Simulation summary

According to DFT-r2SCAN, Sn2SeTe (Pmm2) has a volume of 30.7 Å³ per atom.

According to TM, AlHfSr2O6 (Fm-3m) has a volume of 12.3 Å³ per atom.

According to DFT-PBEsol, CoAg2Sr2O2S2 (I4/mmm) has a volume of 16.4 Å³ per atom.

According to DFT-HSE06, 4H-Ag (P63/mmc) (+1% biaxial strain in the (0001) plane) has a volume of 18.0 Å³ per atom. Measurements on unstrained Ag (P63/mmc) find a volume of 18.04 Å³/atom (diffraction).

At the DFT-PBEsol level, ordered Mg0.4Zn0.6Se0.4Te0.6 (R3m) shows a volume of 27.5 Å³ per atom.

According to DFT (LDA), TaBrCl (P3m1) (remark: doubtful: the cells may be in different spin or electronic states, so their differences needn't come from the stated change) has a volume of 19.4 Å³ per atom.

At the SevenNet-0 (machine-learned potential) level, SrSe2 (I4/mmm) shows a volume of 31.2 Å³ per atom.

According to HSE12, In3Al4P4As3 (R3m) has a volume of 23.6 Å³ per atom.